First-principles data

- ZrHf$_2$TaN$_4$ in P2/m, no. 10: SevenNet-0 (machine-learned potential) K$_0$ 295 GPa
- HfRuAl$_2$ in F$\bar{4}$3m, no. 216: PET-MAD-S 1.6 (machine-learned potential) K$_0$ 159 GPa
- CsPN$_2$ in Fd$\bar{3}$m, no. 227: LDA K$_0$ 184 GPa
- SiN$_2$ in Pa$\bar{3}$, no. 205: PET-OMAD-S (machine-learned potential) K$_0$ 339 GPa; vs expt.: bulk modulus = 354 GPa